DFT results

With PET-OMat-S (machine-learned potential), we obtain for Nb3V2Ru3 (Amm2) a ΔHf of -0.21 eV per atom. Calculations on the Ag_Zn defect (site 2 of 3) in Ca2Pt3PdZn4 (C222) (substituted fraction x = 1/12) with r2SCAN meta-GGA yield an a-axis lattice constant of 5.869 angstrom, a cell length b of 5.869 angstrom, a unit cell dimension c of 10.76 angstrom, an average distance from the impurity site to the 4 nearest atoms of 2.685 angstrom and a relative change in volume per atom of 0.694 %. Calculations on the Mo_Ti^{0} defect (next to 11 Mo and 3 Ti) in Ti3Mo13 (Amm2) (in the titanium-rich limit, using a cell of 32 atoms) with MS1 (remark: doubtful: it includes the strain energy of another functional's geometry) yield a defect formation enthalpy ΔHf of 0.32 eV. Calculations on the (001) surface of CoNi5 (P2/m) (18.0 Å film) with DFT (PBEsol) yield an average nearest-neighbor distance of 2.427 angstrom, a slab thickness between the outermost nuclei of 15.95 angstrom and a min. internuclear distance of 2.406 angstrom. With r2SCAN meta-GGA, we obtain for Mg3Y2Co2 (100) (Cmmm) (5.6 Å thick film) an E_vac − EF of 3.50 eV. Calculations on YAuSi (11-20) (P63mc) (8.5 Å thick film) with HSE06 hybrid DFT yield a calculated electronic band gap of 0.00 eV. Calculations on Mn2SiGe3 (Amm2) with MS0 (remark: not the ground state; doubtful: it includes the strain energy of another functional's geometry) yield a mixing energy relative to MnSi2 and MnGe2 in the I4/mmm structure of 21.80 meV atom⁻¹. Calculations on a neutral Sc vacancy (7-fold site) in Sc2SiS (Cmcm) (32-atom cell) with r2SCAN meta-GGA yield a mean outward displacement of first-shell atoms from the defect site of -0.054 angstrom and a maximum host-atom displacement Δr_max of 0.075 angstrom. Calculations on ScNi2Pt3 (Cmmm) with r2SCAN meta-GGA yield a ρ of 13.42 g cm⁻³, an average nearest-neighbor distance of 2.558 angstrom, an a-axis lattice constant of 4.831 angstrom, a cell length b of 8.885 angstrom, a unit cell dimension c of 4.309 angstrom and an average distance d_avg from Ni to the 6 nearest atoms of 2.501 angstrom. With r2SCAN meta-GGA, we obtain for a neutral S vacancy (site 1 of 5) in Cd4Zn3S5Te2 (R3m) (42-atom cell, from the pure elements) a defect formation enthalpy ΔHf of 2.86 eV. Calculations on Cd3Zn4Te7 (P1) with r2SCAN meta-GGA yield an a-axis lattice constant of 4.440 angstrom, a cell length b of 7.708 angstrom and a unit cell dimension c of 13.43 angstrom. With r2SCAN meta-GGA, we obtain for the Sb_Te defect in CaGeTe2 (R-3m) (substituted fraction x = 1/14) a substitution energy of 1.61 eV. With r²SCAN+rVV10, we obtain for a freestanding sheet of Hf5S6Se4 (C2/m) (2 ML) a conduction band minimum below the vacuum level of 5.07 eV. Calculations on the V_C^{0} defect (site 3 of 3) in Ta2NbC3 (P-3m1) (48-atom supercell, referenced to the pure elements) with SevenNet-0 (machine-learned potential) yield a defect formation enthalpy ΔHf of 0.48 eV. With MS-PBEl, we obtain for the Nb_Hf defect (site 1 of 5) in Hf12In3Ga (P4/mmm) (substituted fraction x = 1/24) a near-Fermi-level density of states (DOS, window half-width ≈ 0.4 eV) of 0.818 states/eV per atom. With DD-RSH-CAM, we obtain for Ag3VS3Se (R3m) a calculated largest eigenvalue gap in the neighborhood of the Fermi level of 2.452 eV and a calculated energy gap between occupied and unoccupied states of 2.452 eV. With r2SCAN meta-GGA, we obtain for the Pb_Mg defect (next to 12 Mg) in Mg7Au (Fm-3m) (substituted fraction x = 1/56) an a-axis lattice constant of 8.722 angstrom, an average distance from the impurity site to the 12 nearest atoms of 3.105 angstrom and a relative change in volume per atom of 0.193 %. Calculations on BaPd2Au4 (100) (I4/mmm) (10.5 Å thick film) with DFT (PBEsol) yield a surface energy per unit area of 0.98 J m-2. With PBEsol+DMFT, we obtain for a neutral Ni vacancy in Co5Ni2Al7 (P-1) (28-atom cell) a largest paramagnetic-state d-shell local moment at long times of 0.259 Bohr magnetons and a largest instantaneous d-shell moment m_inst of 1.343 Bohr magnetons. With r²SCAN+D3(BJ), we obtain for the In_Ca defect in CaSO4 (I41/a) (substituted fraction x = 1/8) a substitution energy of 6.34 eV. Calculations on the Sn_i^{0} defect in SnGe4Si7 (P3m1) (36-atom supercell, referenced to the pure elements) with DFT (PBEsol) yield a defect formation enthalpy ΔHf of 2.46 eV. Calculations on Ga2TeSe (Pnma) with HISS+SOC yield a calculated lowest direct band-gap energy E_dir of 1.559 eV and a direction-averaged hole mass mh (harmonic mean) of 0.295 m_0. In experiments on GaTe0.5Se0.5 (alloy, monoclinic, C2/m), the band gap is 1.8 eV (nanostructure, photoluminescence). With HISS, we obtain for WRu4Al3 (100) (I4/mmm) (10.6 Å thick film) a near-Fermi-level density of states (DOS, window half-width ≈ 0.2 eV) of 0.263 states/eV per atom. With HSE06 hybrid DFT, we obtain for the V_B^{0} defect in Pt5B2 (P-1) (in the boron-rich limit, using a cell of 28 atoms) (remark: doubtful: it includes the strain energy of another functional's geometry) a defect formation enthalpy ΔHf of 1.20 eV.